Benchmark for C3H6CdO6 (C2/c)

Volume: measured: 9.90 Å³/atom (293 K, diffraction) | calculated: r2SCAN+rVV10 9.64 Å³/atom